Crystal & Space group & Functional & Remark & Result & experiment \\
\hline
Ba2Pd6BiTe & C2/m & r2SCAN+rVV10 & - & mean atomic volume 24.1 Å³/atom & - \\
orthorhombic Mo$_{3}$B$_{2}$ & #71 & r²SCAN & elastically unstable & C44 -12.3 GPa; C55 194 GPa; C66 240 GPa & - \\
triclinic C$_{18}$H$_{10}$N$_{4}$O$_{4}$Zn & #2 & r2SCAN+rVV10 & - & bulk elastic modulus 22 GPa & - \\
CaGa2Br4 & C2/m & r2SCAN+rVV10 & - & Ca–Br nearest-neighbor distance 2.88 Å; Ga–Br nearest-neighbor distance 2.92 Å & - \\
TaMo6 & R-3 & r²SCAN & - & worst-axis resistivity scaling figure of merit ρ$_{0}$ × λ 8.46 ×10⁻¹⁶ Ω m² & - \\
tetragonal VFeRhIr & #119 & r²SCAN & - & EFG tensor eigenvalue V$_{zz}$ for Rh 6.30 ×10²¹ V/m²; (V$_{xx}$ − V$_{yy}$)/V$_{zz}$ at the Rh site 0.00 & - \\
rhombohedral La$_{8}$C$_{3}$NCl$_{4}$ & #166 & r²SCAN & - & ε$_{2}$^inter(3 eV) 3.9; ε$_{2}$^inter(5 eV) 5.1 & - \\
orthorhombic IrPtSi$_{2}$ & #26 & r²SCAN & - & worst-axis resistivity scaling figure of merit ρ$_{0}$ × λ 46.4 ×10⁻¹⁶ Ω m² & - \\
YCm5N6 & C2/m & r²SCAN & - & number of electrons in occupied 2p states per N atom 4.0; occupied N 2p band center relative to the Fermi level -2.84 eV & - \\
rhombohedral Mg$_{2}$ZnWO$_{6}$ & #146 & r²SCAN & - & C15 -6.6 GPa & - \\
Sc4Pd3Au & R-3m & r²SCAN & - & L* (CIELAB colour) 69; a* 15; yellowness (b*) 25; metric chroma C*$_{ab}$ 29 & - \\
triclinic GaPSe$_{2}$S$_{2}$ & #1 & r2SCAN+rVV10 & - & effective mass of electrons at an angle of 16° to the normal of the ab plane 0.56 m_0; m$_{e}$* at 9° from a 1.0 m_0; m$_{e}$* at 16° from b 1.1 m_0 & - \\
tetragonal La$_{2}$RuRhB$_{2}$N$_{2}$ & #115 & r²SCAN & - & mean atomic volume 14.0 Å³/atom & - \\
tetragonal SrGa$_{2}$Te$_{4}$ & #97 & r2SCAN+rVV10 & - & E$_{hull}$ 11 meV per atom; cohesive energy 3.44 eV atom⁻¹; calculated density 5.38 g/cc; energy of formation including the spin-orbit interaction -0.858 eV atom⁻¹ & - \\
C7H9AgF4O4S2 & P-1 & r2SCAN+rVV10 & - & average Bader volume of Ag 19.9 Å³; average Bader volume of H 5.5 Å³; average Bader volume of C 6.9 Å³; average Bader volume of O 16.0 Å³; average Bader volume of S 21.5 Å³; average Bader volume of F 14.6 Å³ & - \\
triclinic Ba$_{6}$Co$_{25}$S$_{27}$ & #2 & r²SCAN & - & C45 -0.8 GPa; C46 0.0 GPa; C56 -0.2 GPa & - \\
NaSn5 & P-421m & r²SCAN & - & L* (CIELAB colour) 79; a* 0.00; yellowness (b*) -3; metric chroma C*$_{ab}$ 3 & - \\
alpha-P$_{4}$S$_{4}$ & - & r2SCAN+rVV10 shifted to the HSE06 gap & - & refractive index (589 nm, 23° from c) 2.59; n$_{b}$(589 nm) 2.62; 589 nm refractive index along an indicatrix axis inclined at 35° to a 2.66 & - \\
cubic CaFe$_{3}$Ti$_{4}$O$_{12}$ & #204 & r2SCAN+U & - & Fe local moment 3.42 Bohr magnetons; Ti local moment 0.03 Bohr magnetons; O local moment 0.04 Bohr magnetons & ordered moment 3.78 μB (for Fe, 1.5 K, neutron powder diffraction) \\
tetragonal LaRu$_{2}$Sn$_{2}$B & #123 & r²SCAN & - & ω$_{p}$ 3.61 eV; rms band velocity at the Fermi level 4.99 ×10⁵ m/s; ρ$_{0}$ × λ 20.2 ×10⁻¹⁶ Ω m²; smallest intraband plasma frequency 3.20 eV; plasma frequency along the direction where it is highest 4.31 eV; resistivity × MFP along the best axis 15.0 ×10⁻¹⁶ Ω m² & - \\
tetragonal VPt$_{6}$Ga & #123 & r²SCAN & - & density of states at the Fermi level with spin-orbit coupling 0.58 per eV per atom & - \\
NaLiTeS3 & P21/m & HSE & - & theoretical band-gap energy 1.44 eV & - \\
hexagonal PdAg$_{2}$Zn$_{6}$ & #189 & r²SCAN & - & ε$_{1}$ at 633 nm -14; imaginary dielectric function ε$_{2}$(633 nm) 12 & - \\
tetragonal Hf$_{3}$Mn$_{2}$Pt & #123 & r²SCAN & - & absorptive part ε$_{2}$ of the interband dielectric function averaged from 800 to 2500 nm 32 & - \\
monoclinic La$_{2}$ScZrSb$_{4}$ & #10 & r2SCAN+rVV10 & - & ε$_{2}$^inter(0.5 eV) 4.4; ε$_{2}$^inter(0.75 eV) 6.8; ε$_{2}$^inter(1 eV) 8.6; ε$_{2}$^inter(1.25 eV) 9.9; ε$_{2}$^inter(1.5 eV) 13; ε$_{2}$^inter(2 eV) 15 & - \\
orthorhombic CaZnIn$_{2}$ & #63 & r²SCAN & - & ħω_p (intraband, unscreened) 4.58 eV; lowest principal unscreened plasma frequency 4.46 eV; lowest plasmon frequency 11.43 eV; localised surface plasmon Q factor (−ε$_{1}$/ε$_{2}$) for 633 nm light 0.13; fraction of incident sunlight absorbed by an opaque specimen 36 %; visible light transmission (VLT) through a 10 nm film 14 % & - \\
Ni7AsP2 & I4/mmm & r²SCAN & - & ħω_p (intraband, unscreened) 4.09 eV; lowest principal unscreened plasma frequency 2.15 eV; lowest plasmon frequency 21.05 eV; localised surface plasmon Q factor (−ε$_{1}$/ε$_{2}$) for 633 nm light 0.23; fraction of incident sunlight absorbed by an opaque specimen 40 %; visible light transmission (VLT) through a 10 nm film 29 % & - \\
hexagonal Y$_{3}$Mg$_{3}$PtCuGa & #174 & r²SCAN & - & modulus of rigidity 28.2 GPa; elastic modulus (E) 74.5 GPa; Poisson ratio 0.32; calculated density 5.66 g/cc; bulk modulus of elasticity 69.4 GPa; Ranganathan–Ostoja-Starzewski anisotropy index 1.5 & - \\
tetragonal V$_{2}$CrAl & #123 & r²SCAN & - & ε$_{1}$ at 633 nm 19; imaginary dielectric function ε$_{2}$(633 nm) 35 & - \\
acetamide (C$_{2}$H$_{5}$NO) & #161 & r2SCAN+rVV10 & - & mean Bader effective charge Q$_{B}$ of C 0.74 e; mean Bader effective charge Q$_{B}$ of H 0.23 e; mean Bader effective charge Q$_{B}$ of O -1.28 e; mean Bader effective charge Q$_{B}$ of N -1.37 e & - \\
orthorhombic ScHf$_{5}$Zr$_{2}$ & #42 & r²SCAN & - & reflectance dip wavelength 660 nm; reflectivity at the dip 53 % & - \\
monoclinic PtAu$_{2}$Zn$_{8}$ & #12 & r²SCAN & - & average Bader volume of Pt 21.6 Å³; average Bader volume of Au 22.8 Å³; average Bader volume of Zn 13.3 Å³ & - \\